First-principles data

compound, symmetry, system, functional, remark, result, expt.
rhombohedral Al1 Mo3 Nb3 Pt1, No. 146, "neutral platinum vacancy (VPt), 32-atom cell, from the pure elements", DFT (r2SCAN), -, energy of formation 4.34 eV, -
orthorhombic Ce2 Ni2 Sn1, No. 71, -, DFT (r2SCAN), doubtful: it includes the strain energy of another functional's geometry, formation energy per atom -0.47 eV atom⁻¹, -
LaAg8Te6, R-3, "In substituting for Ag (7-fold site), 1 in 16", DFT (r2SCAN), -, length of lattice vector a 7.897 angstrom; unit-cell parameter c 23.09 angstrom; average distance from the dopant site to its 7 nearest neighbors 3.240 angstrom; relative change in volume per atom 1.288 %, -
tetragonal Ag4 O4 Si1, No. 86, -, DFT (r2SCAN), -, length of lattice vector a 7.416 angstrom; unit-cell parameter c 4.757 angstrom, "a = 7.317, c = 4.96 Å (diffraction)"